First-principles data

Q: What does DFT-PBE give for cubic AlSb?
A: The calculated band gap is 1.22 eV.
In the lab, AlSb (F-43m) shows a band gap of 1.63 eV (300 K, bulk).

Task: estimate the hybrid DFT (HSE06) result for GeHf$_{2}$O$_{6}$ (space group #21) ((100) plane strained biaxially by +1%).
Answer: calculated band gap 5.86 eV

Q: What does rev-vdW-DF2 give for rock-salt YAs (space group Fm-3m)?
A: The bulk modulus is 79 GPa.

Task: estimate the DFT (LDA) result for PtS$_{4}$Sn (space group #156) (remark: doubtful).
Answer: hole mass (harmonic mean over directions) 1.015 m_e

Task: estimate the DFT-PBE result for Si2N2O (space group Cmc21) (+2% uniaxial strain along [100]).
Answer: volume 12.3 Å³/atom
In the lab, unstrained Si2N2O (Cmc21) shows a volume of 11.82 Å³/atom (diffraction).

Task: estimate the DFT (r2SCAN) result for Ni$_{2}$SbTe$_{2}$ (space group #194) (remark: doubtful: it includes the strain energy of another functional's geometry).
Answer: formation energy -0.28 eV/atom

Q: What does DFT-PBE give for Co$_{3}$Fe$_{7}$NiPd$_{3}$ (space group #99) ((001) plane strained biaxially by +3.6%)?
A: The lattice constant a is 2.826 Å, the lattice constant c is 22.25 Å, the density is 8.836 g/cm³, the mean distance to the nearest neighbour is 2.535 Å, the shortest distance from Pd to its first shell of neighbours is 2.673 Å and the longest distance from Pd to its first shell of neighbours is 2.826 Å.

Q: What does DFT-PBEsol give for BiPS$_{4}$ (space group #63)?
A: The volume is 24.6 Å³/atom.
Measurements on BiPS4 (Ibca) find a volume of 24.13 Å³/atom (diffraction).

Task: estimate the SevenNet-0 (machine-learned potential) result for HfO$_{8}$SiSn$_{2}$ (space group #47) (remark: without LO-TO splitting).
Answer: highest zone-center phonon 838 cm-1

Q: What does DFT (r2SCAN) give for C$_{8}$Si$_{7}$Ti (space group #156)?
A: The volume is 10.7 Å³/atom.

Q: What does LAK give for MoN$_{4}$W$_{2}$Zr (space group #156)?
A: The density of states within about 0.2 eV of the Fermi level is 0.349 states/eV per atom.

Q: What does DFT-PBEsol give for Co$_{3}$Fe$_{4}$Ni (space group #65) (+3% [100]/[010] shear strain)?
A: The density of states within about 0.2 eV of the Fermi level is 1.019 states/eV per atom, the spin polarisation near the Fermi level is -72.14 %, the largest spin moment on one atom is 2.686 μB, the energy relative to the unstrained cell is 3.971 meV/atom and the shear stress is 3.912 GPa.

Q: What does DFT (r2SCAN) give for Ag$_{3}$In (space group #164) ((0001) plane strained biaxially by +2.4%) (remark: without LO-TO splitting)?
A: The highest zone-center phonon is 158 cm-1.

Q: What does MS2 give for NbS$_{2}$ (space group #164) (same cell size and shape as PtS$_{2}$)?
A: The density of states within about 0.2 eV of the Fermi level is 0.870 states/eV per atom and the mean Fermi velocity is 3.316 10⁵ m/s.

Q: What does HSE06@PBE give for ordered Ge$_{0.25}$Si$_{0.75}$C (space group #156) (P = 5 GPa)?
A: The calculated smallest direct gap is 3.674 eV.

Q: What does PBE+U give for MnO$_{5}$Sr$_{3}$ (space group #140)?
A: The lattice constant a is 6.896 Å and the lattice constant c is 11.59 Å.

Q: What does PBE+D3(BJ) give for ReSSe (space group #187)?
A: The bulk modulus is 38 GPa.

Task: estimate the r²SCAN+D3(BJ) result for ordered WSe$_{0.75}$Te$_{1.25}$ (space group #6) ((001) plane strained biaxially by +1.5%).
Answer: longest distance from W to its first shell of neighbours 2.881 Å and strain normal to the (001) plane -1.253 %

Q: What does HSE06@PBE give for ordered AuBr$_{0.5}$Cl$_{0.5}$ (space group #109)?
A: The calculated band gap is 2.19 eV.

Task: estimate the DFT-PBEsol result for Au$_{4}$InSb (space group #216).
Answer: volume 20.2 Å³/atom

Task: estimate the DFT-PBEsol result for grattarolaite (Fe$_{3}$O$_{7}$P) (remark: not the ground state; without LO-TO splitting).
Answer: highest zone-center phonon 1020 cm-1

Q: What does PBE+D3(BJ) give for BCGeV (space group #160)?
A: The density of states within about 0.2 eV of the Fermi level is 0.585 states/eV per atom and the mean Fermi velocity is 2.460 10⁵ m/s.

Q: What does HSE06@PBE give for Br$_{6}$GeK$_{2}$ (space group #128)?
A: The calculated band gap is 1.91 eV.

Q: What does PBE0@PBE give for ordered Hf$_{0.5}$Zr$_{0.5}$O$_{2}$ (space group #65)?
A: The calculated smallest direct gap is 6.430 eV.